First-principles data

RhAs3 (Im-3) | SCAN | bulk modulus B_0 133 GPa; vs experiment: bulk modulus 130 GPa (skutterudite)
rock-salt cesium fluoride (Fm-3m) | HSE06 | calculated bandgap energy 7.16 eV; vs experiment: band gap 9.9 eV
RTP (rubidium titanyl phosphate) | PBE | rigidity modulus μ of the isotropic aggregate 47.1 GPa | polycrystalline elastic modulus E 118 GPa | effective isotropic Poisson ratio 0.247 | C11 141 GPa | C12 40.5 GPa | C13 44.3 GPa
molybdenum | optB88-vdW | magnetic moment 0.00 Bohr magnetons per atom
defect chalcopyrite zinc indium telluride | HSE06+D3 | calculated bandgap energy 1.83 eV; vs experiment: band gap 1.4 eV (roughly, a direct gap, at an unstated temperature, by optical absorption)
wurtzite BeO (P63mc) | LDA | static relative permittivity 6.8; vs experiment: static permittivity 6.7 (at 1 GHz)
LiBaB₉O₁₅ (R-3c) | r²SCAN | E_form -2.70 eV atom⁻¹
ulexite (NaCaB₅O₆(OH)₆·5H₂O) | revPBE+D3 | bulk modulus B_0 36 GPa